formula & symmetry & case & observed & method & remark & result \\
\hline
Zr3Se4S2 & - & atomically thin sheet & - & DFT (PBE) & doubtful: it includes the strain energy of another functional's geometry & formation energy from the elements -1.4 eV per atom \\
trigonal CaCd2As2 & P-3m1 & (11-20)-oriented surface, 4.4 Å film & - & DFT (PBEsol) & - & mean distance to the closest neighbouring atom 2.703 angstrom; geometric slab thickness excluding atomic radii 2.529 angstrom; closest atom–atom distance 2.646 angstrom \\
tetragonal AlCu & P4/mmm & (110)-oriented surface, 4.0 Å film & - & DFT (PBEsol) & - & near-Fermi-level density of states (DOS, window half-width ≈ 0.2 eV) 0.355 states/eV per atom \\
orthorhombic ScPb2NbO6 & Amm2 & - & - & DFT (PBEsol) & - & cell length a 8.033 angstrom; b 5.794 angstrom; lattice constant c 5.894 angstrom \\
rhombohedral Zn3GeO4 & R3m & - & - & DFT (PBE) & - & cell length a 3.392 angstrom; lattice constant c 30.82 angstrom; density ρ 5.398 g/cm³; mean distance to the closest neighbouring atom 2.002 angstrom; closest atom–atom distance 1.983 angstrom \\
rhombohedral Ge7Si & R3 & Sb replacing Ge (site 2 of 3), 14.3% Sb & - & DFT (PBE) & - & near-Fermi-level density of states (DOS, window half-width ≈ 0.4 eV) 0.310 states/eV per atom \\
BAs (boron arsenide) & - & Al replacing B in a sheet, 1 in 16 & - & DFT (PBE) & - & cell length a 3.389 angstrom; thickness between the outermost atoms 2.047 angstrom; average distance from the dopant site to its 3 nearest neighbors 2.361 angstrom; per-atom area change ΔA/A0 -0.168 % \\
trigonal InGaAl2N4 & P3m1 & (11-20)-oriented surface, 8.1 Å film & - & DFT (PBE) & - & electron affinity χ 4.2 eV \\
monoclinic SiGeO4 & P21/c & - & - & DFT (PBE) & - & Si–neighbour distance averaged over the 6 closest atoms 1.831 angstrom \\
orthorhombic Ca2Ti2O5S & Amm2 & - & - & DFT (PBE) & - & frequency of the highest optical mode at Γ in the computed cell 819.3 cm^-1 \\
ScAl5N6 & C2/m & - & - & HSE06 hybrid DFT & - & calculated band gap 4.0 eV \\
trigonal MgMnMo2N4 & P-3m1 & (11-20)-oriented surface, 5.7 Å film & - & r2SCAN meta-GGA & - & near-Fermi-level density of states (DOS, window half-width ≈ 0.2 eV) 0.389 states/eV per atom; spin polarization near the Fermi level -30.85 %; largest local magnetic moment (spin contribution) 3.031 μ_B \\
Ga2AsSb & P3m1 & (11-20) surface, 10.6 Å film & bulk GaAs0.5Sb0.5 (alloy, F-43m): band gap 0.81 eV & PBE+D3(BJ) & - & calculated direct gap Eg,dir 0.807 eV \\
rhombohedral In3Ga2PAs4 & R3m & (11-20)-oriented surface, 6.3 Å film & - & vdW-DF & doubtful: it includes the strain energy of another functional's geometry & surface energy σ 0.5 J/m2 \\
trigonal WMoS3Se & P3m1 & Cr replacing Mo, 1 in 4 & - & PBE+D3(BJ) & doubtful & substitution energy 0.7 eV \\
LiFeP & P4/nmm & Mn substituting for Fe, 1 in 8 & - & DFT (PBEsol) & - & near-Fermi-level density of states (DOS, window half-width ≈ 0.4 eV) 0.550 states/eV per atom; spin polarization near the Fermi level -9.78 %; net spin magnetic moment per cell 1.398 μ_B; largest local magnetic moment (spin contribution) 1.294 μ_B \\
wurtzite indium phosphide & - & - & InP (P63mc): band gap 1.42 eV (nanostructure, 300 K, photoluminescence) & vdW-DF-cx & - & calculated direct gap Eg,dir 0.566 eV \\
3R-MoS2 & R3m & sheet, 2 layers & MoS2 (2H monolayer, P63/mmc): ionisation energy 6.02 eV (monolayer, UPS) & rev-vdW-DF2 & doubtful & valence band maximum below the vacuum level 5.7 eV \\
BaThBr6 & Pmma & neutral Cu interstitial, 32-atom cell, from the pure elements & - & SevenNet-l3i5 (machine-learned potential) & doubtful: it includes the strain energy of another functional's geometry & formation energy 1.3 eV \\
CoPtCu & P3m1 & (11-20) surface, 6.6 Å film & - & r2SCAN meta-GGA & - & magnetic moment per atom 0.8 μ_B/atom \\
hexagonal GaSe (gallium selenide) & P63/mmc & (11-20)-oriented surface, 13.4 Å film & GaSe (P-6m2): work function 5.2 eV (ultraviolet photoemission in ultrahigh vacuum) & r2SCAN meta-GGA & - & electron work function 5.0 eV \\
B2NAs & C2/m & (010) surface, 5.3 Å film & - & SevenNet-0 (machine-learned potential) & - & surface energy σ 0.6 J/m2 \\
Sn2GeZnO4 & Pm & - & - & rVV10 & - & volume 18 Å3/atom \\
rhombohedral HgSiCSe & R3m & atomically thin sheet, 2 layers & - & PBE+D3(BJ) & - & energy of cleavage 0.4 J/m2 \\